{"compound": "SnGeO3", "space_group": "C2/m", "method": "rev-vdW-DF2", "average volume per atom [Å³/atom]": 13.8}
{"compound": "InAlNSb", "space_group": "R3m", "method": "DFT (PBE)", "average volume per atom [Å³/atom]": 22.3}
{"compound": "fluorite-type nickel disilicide", "system": "+1.5% biaxial strain in the (001) plane", "method": "PET-MAD-S 1.6 (machine-learned potential)", "average volume per atom [Å³/atom]": 13.1, "measured": "unstrained NiSi2 (Fm-3m): volume 13.17 Å³/atom (diffraction)"}
{"compound": "ordered CsSn0.5Ge0.5Cl3", "space_group": "P4/mmm", "method": "DFT (LDA)", "average volume per atom [Å³/atom]": 29.5}
{"compound": "HfNbTi2O8", "space_group": "Pmmm", "system": "-3.6% biaxial strain in the (001) plane", "method": "MACE-MPA-0 (machine-learned potential)", "average volume per atom [Å³/atom]": 11.1}
{"compound": "dhcp aluminium", "space_group": "P63/mmc", "system": "at 6 GPa", "method": "DFT (LDA)", "average volume per atom [Å³/atom]": 15.0, "measured": "Al (Fm-3m) at ambient pressure: volume 16.60 Å³/atom (diffraction)"}
{"compound": "tetragonal calcium titanium trioxide", "method": "DFT (PBEsol)", "average volume per atom [Å³/atom]": 11.1, "measured": "volume 11.76 Å³/atom (298 K, diffraction)"}
{"compound": "ordered Mg0.4Zn0.6O", "space_group": "Imm2", "system": "+1% uniaxial strain along [100]", "method": "MACE-MPA-0 (machine-learned potential)", "average volume per atom [Å³/atom]": 12.4}
{"compound": "Pb2TiSnO6", "space_group": "P4mm", "system": "+1% uniaxial strain along [110]", "method": "rVV10", "average volume per atom [Å³/atom]": 14.4}
{"compound": "CoAsO3", "space_group": "R3c", "system": "+3% biaxial strain in the (0001) plane", "method": "DFT (PBEsol)", "average volume per atom [Å³/atom]": 10.7}
{"compound": "TiCoSi", "space_group": "P-62m", "system": "-1.5% uniaxial strain along [0001]", "method": "DFT (PBEsol)", "average volume per atom [Å³/atom]": 12.6}
{"compound": "orthorhombic tridymite (silicon(IV) oxide)", "space_group": "C2221", "method": "non-SCC DFTB (tight binding)", "average volume per atom [Å³/atom]": 13.9, "measured": "volume 15.08 Å³/atom (diffraction)"}
{"compound": "VNbO4", "space_group": "Cmmm", "system": "at 4 GPa", "method": "DFT (PBEsol)", "average volume per atom [Å³/atom]": 10.6}
{"compound": "ordered MgS0.875Se0.125", "space_group": "P3m1", "system": "+1% uniaxial strain along [1-100]", "method": "SevenNet-l3i5 (machine-learned potential)", "average volume per atom [Å³/atom]": 23.7}
{"compound": "ordered Ge0.5Si0.5C", "space_group": "P3m1", "system": "+2% biaxial strain in the (0001) plane", "method": "DFT (PBE)", "average volume per atom [Å³/atom]": 11.7}
{"compound": "ordered In0.5Ga0.375Al0.125N", "space_group": "P3m1", "system": "-1% biaxial strain in the (11-20) plane", "method": "GFN1-xTB (tight binding)", "average volume per atom [Å³/atom]": 14.8}
{"compound": "MnNiAlSn", "space_group": "F-43m", "method": "DFT (PBE)", "average volume per atom [Å³/atom]": 15.7}
{"compound": "SrTlMn2F7", "space_group": "Imma", "method": "PBE+U", "average volume per atom [Å³/atom]": 16.4}
{"compound": "HfTi2NbSi8", "space_group": "Amm2", "method": "SevenNet-l3i5 (machine-learned potential)", "average volume per atom [Å³/atom]": 15.0}
{"compound": "HfSi2N4", "space_group": "Pm", "system": "-1% uniaxial strain along [010]", "method": "GFN1-xTB (tight binding)", "average volume per atom [Å³/atom]": 12.5}
{"compound": "diindium pentatelluride", "space_group": "I4/m", "method": "r²SCAN+D4", "average volume per atom [Å³/atom]": 34.9, "measured": "In2Te5 (C2/c): volume 35.19 Å³/atom (diffraction)"}
{"compound": "Mg2Pb", "space_group": "Fm-3m", "system": "at 3 GPa", "method": "DFT (r2SCAN)", "average volume per atom [Å³/atom]": 24.9, "measured": "Mg2Pb (Fm-3m) at ambient pressure: volume 26.38 Å³/atom (293 K, diffraction)"}
{"compound": "TaNb2CN2", "space_group": "C2/m", "system": "at 12 GPa", "method": "DFT (PBEsol)", "average volume per atom [Å³/atom]": 10.4}
{"compound": "GaAl2P3", "space_group": "I-4m2", "system": "-2% biaxial strain in the (100) plane", "method": "DFT (PBEsol)", "average volume per atom [Å³/atom]": 19.8}